DFT results

PBE+D3(BJ) gives Ga$_{3}$LuO$_{6}$ (Cm, No. 8) a hole effective mass m$_{h}$* harmonically averaged over directions of 0.972 m_e.
PBE gives an ultrathin sheet of VHf$_{3}$Se$_{8}$ (remark: doubtful) an electron work function of 5.18 eV.
PBE gives Si$_{2}$CGe (R3m, No. 160) a DOS at the Fermi level of 0.214 states/eV per atom and an average v$_{F}$ of 6.868 10⁵ m/s.
LDA predicts that Mg2ZnO3 (P-3m1) (+1.2% biaxial strain in the (0001) plane) has a lowest Γ-point phonon frequency excluding acoustic modes (imaginary reported as negative) of 144.4 cm⁻¹, a mean clamped-ion dielectric constant of 3.657, a zero-frequency electronic refractive index (directional average) of 1.912 and a signed birefringence (n$_{ε}$ − n$_{ω}$) of -0.031.
r²SCAN predicts that an ultrathin sheet of ReMoSe$_{4}$ (-1% biaxial strain in its plane) has an electron work function of 4.33 eV.
PBE predicts that AlBN$_{2}$ (Cm, No. 8) (-0.5% biaxial strain in the (001) plane) has a lowest Γ-point phonon frequency excluding acoustic modes (imaginary reported as negative) of 129.2 cm⁻¹, a mean clamped-ion dielectric constant of 5.128 and a zero-frequency electronic refractive index (directional average) of 2.264.
MACE-MPA-0 (machine-learned potential) predicts that NiPt$_{2}$Pd$_{3}$Ge$_{3}$ (Pm, No. 6) has a volume of 15.0 A^3/atom.
rSCAN gives α-FeNaO$_{2}$ (remark: not the ground state) a net spin moment of 1.25 μ_B/atom. Measurements on FeNaO2 (R-3m) find a saturation moment per atom of 1.25 μB (in a saturating field, pulsed-field magnetization to 25 T).
WC predicts that Sr2TiMnO6 (P4/mmm) (remark: not the ground state) has a net spin moment of 0.30 μ_B/atom.
SevenNet-l3i5 (machine-learned potential) predicts that CdPtH6 (R-3) has a B$_{0}$ of 19 GPa.
PBEsol predicts that SnSiS$_{4}$ (I$\bar{4}$, No. 82) has a hole effective mass m$_{h}$* harmonically averaged over directions of 0.758 m_e.
rev-vdW-DF2 predicts that SbBN$_{2}$ (P$\bar{3}$m1, No. 164) (remark: doubtful) has an average electron effective mass of 0.58 m_e.
PBE predicts that AlYLa$_{2}$O$_{6}$ (P3m1, No. 156) has a hole effective mass m$_{h}$* harmonically averaged over directions of 3.810 m_e.
MACE-MPA-0 (machine-learned potential) predicts that CSi$_{2}$ (I$\bar{4}$m2, No. 119) has a B$_{0}$ of 143 GPa.
PBE predicts that TaNb$_{3}$C$_{3}$Si (P3m1, No. 156) has a volume of 12.6 A^3/atom.
rev-vdW-DF2 predicts that Ge$_{8}$SSe$_{7}$ (Pm, No. 6) (+2.4% uniaxial strain along [010], other dimensions held) has an average nearest-neighbour interatomic distance of 2.557 Å, a smallest first-neighbour distance of selenium of 2.571 Å and a largest Se–ligand distance in the first coordination shell of 2.632 Å.